[HSE] RbCdCl₃ (P6₃/mmc), (101̄0) plane strained biaxially by -1.5% (remark: without LO-TO splitting): ω_max(Γ) = 255 cm-1
[PET-OMat-S (machine-learned potential)] TiNb₂Sb (Ama2) (remark: without LO-TO splitting): ω_max(Γ) = 259 cm-1
[PET-OMat-S (machine-learned potential)] Ga₅Al₃Sb₈ (P3m1) (remark: without LO-TO splitting): ω_max(Γ) = 310 cm-1
[r²SCAN] Li₂CdSnSe₂Te₂ (C2) (remark: without LO-TO splitting): ω_max(Γ) = 346 cm-1
[r²SCAN] Rh₂Ni₂Mg₃In (Fmmm), (100) plane strained biaxially by -3% (remark: without LO-TO splitting): ω_max(Γ) = 366 cm-1
[GGA-PBEsol] MgZn₂O₃ (P3m1), (0001) plane strained biaxially by +3% (remark: without LO-TO splitting): ω_max(Γ) = 559 cm-1
[r²SCAN] NaMoIn2F6 (Fm-3m) (remark: without LO-TO splitting): ω_max(Γ) = 530 cm-1
[r²SCAN] stannite Cu₂HgSiTe₄ (remark: without LO-TO splitting): ω_max(Γ) = 350 cm-1
[PET-OMAD-S (machine-learned potential)] RbLiZnF₆ (P312), +0.75% [0001] uniaxial strain (remark: without LO-TO splitting): ω_max(Γ) = 470 cm-1
[GGA-PBEsol] Cd₃HgS₂Se₂ (R3m) (remark: without LO-TO splitting): ω_max(Γ) = 277 cm-1
[GGA-PBEsol] YSc3In2N6 (P3m1), +3% biaxial strain in the (10-10) plane (remark: without LO-TO splitting): ω_max(Γ) = 590 cm-1
[MACE-MPA-0 (machine-learned potential)] Ti4RhAu (P4/mmm) (remark: without LO-TO splitting): ω_max(Γ) = 315 cm-1
[GGA-PBEsol] Al₅P₃Sb₂ (R3m) (remark: without LO-TO splitting): ω_max(Γ) = 445 cm-1
[SevenNet-0+D3(BJ) (machine-learned potential)] Al₄GeSnO₁₀ (Amm2) (remark: without LO-TO splitting): ω_max(Γ) = 864 cm-1
[PET-OMat-S (machine-learned potential)] NiPt (P4/mmm), using the RuPt cell parameters (remark: without LO-TO splitting): ω_max(Γ) = 174 cm-1
[MACE-MPA-0 (machine-learned potential)] Fe₄HfSi₃ (P4/mmm), (001)-plane biaxial strain: -3%, cell clamped out of plane (remark: without LO-TO splitting): ω_max(Γ) = 426 cm-1
[rev-vdW-DF2] LiSeAsS (Pm) (remark: without LO-TO splitting): ω_max(Γ) = 384 cm-1
[GGA-PBEsol] LiSr₂AgP₂ (P6̄m2) (remark: without LO-TO splitting): ω_max(Γ) = 407 cm-1
[HSEsol] CaAgZnSi2 (I-4m2), +3% biaxial strain in the (001) plane (remark: without LO-TO splitting): ω_max(Γ) = 467 cm-1
[r²SCAN] CaAs₂O₆ (P3̄1m) (remark: without LO-TO splitting): ω_max(Γ) = 762 cm-1
[r²SCAN] Al2NP (Pmn21) (remark: without LO-TO splitting): ω_max(Γ) = 641 cm-1
[GGA-PBEsol] Mn₂OsSi (Pmmm), (100) plane strained biaxially by -1.2% (remark: doubtful; without LO-TO splitting): ω_max(Γ) = 384 cm-1
[r2SCAN+D3(BJ)] Th3Se3H3IBr2 (Cm) (remark: without LO-TO splitting): ω_max(Γ) = 1114 cm-1
[GGA-PBEsol] 9R perovskite BaSiO₃, -1.5% [11̄00] uniaxial strain (remark: without LO-TO splitting): ω_max(Γ) = 798 cm-1
[PET-OMAD-S (machine-learned potential)] Pd₂CuSn₄ (R3̄m), under 3 GPa (remark: without LO-TO splitting): ω_max(Γ) = 240 cm-1
[GGA-PBEsol] rock salt BaO (Fm3̄m), (001) plane strained biaxially by +1% (remark: doubtful: two programs disagree under PBEsol; without LO-TO splitting): ω_max(Γ) = 123 cm-1; vs measured: unstrained BaO (Fm-3m): highest zone-centre phonon = 146 cm⁻¹ (infrared TO mode)
[PET-OMAD-S (machine-learned potential)] Ge₉C (R3m), -0.8% [0001] uniaxial strain (remark: without LO-TO splitting): ω_max(Γ) = 616 cm-1
[r²SCAN] CaIr₂SiSn (I4mm) (remark: without LO-TO splitting): ω_max(Γ) = 385 cm-1
[MACE-MPA-0+D3(BJ) (machine-learned potential)] In₄AlSb₅ (I4̄m2) (remark: without LO-TO splitting): ω_max(Γ) = 287 cm-1
[r²SCAN] ZnSiBi₂ (I4̄2d) (remark: without LO-TO splitting): ω_max(Γ) = 305 cm-1
[HSE12s] AgIn₂AsTe₂ (I4̄m2) (remark: without LO-TO splitting): ω_max(Γ) = 211 cm-1
[GGA-PBEsol] hexagonal BaBr₂ (remark: without LO-TO splitting): ω_max(Γ) = 140 cm-1